Simulation summary

DFT (PBEsol) predicts that Na₂BeGeSe₃S in P1 (-0.75% biaxial strain in the (001) plane) (remark: without LO-TO splitting) has a highest optical phonon frequency at Γ of 549 cm-1.
MACE-MPA-0 (machine-learned potential) predicts that Nb₃B₄ in Immm (-2.4% biaxial strain in the (100) plane) (remark: without LO-TO splitting) has a highest optical phonon frequency at Γ of 815 cm-1.
PET-MAD-S 1.6 (machine-learned potential) gives La₄Sc in R3̄m (at 0.5 GPa) (remark: without LO-TO splitting) a highest optical phonon frequency at Γ of 127 cm-1.
r2SCAN meta-GGA gives HfTi₂InB in P4/mmm (remark: without LO-TO splitting) a highest optical phonon frequency at Γ of 670 cm-1.
DFT (PBEsol) gives ZnPbAs₂ in I4̄2d (at 2 GPa) (remark: without LO-TO splitting) a highest optical phonon frequency at Γ of 252 cm-1.
Experimentally, unstrained CuO (monoclinic (tenorite), C2/c) has a highest zone-centre phonon of 625 cm⁻¹ (powder, 300 K, Raman spectroscopy). r2SCAN meta-GGA predicts that CuO in F-43m (-1.2% uniaxial strain along [110]) (remark: without LO-TO splitting) has a highest optical phonon frequency at Γ of 323 cm-1.
rVV10 gives PH₂F₃ in Cmcm (at 0.5 GPa) (remark: without LO-TO splitting) a highest optical phonon frequency at Γ of 2579 cm-1.
MACE-MPA-0 (machine-learned potential) predicts that BaIrPdO₆ in P312 (-2.4% biaxial strain in the (0001) plane) (remark: without LO-TO splitting) has a highest optical phonon frequency at Γ of 624 cm-1.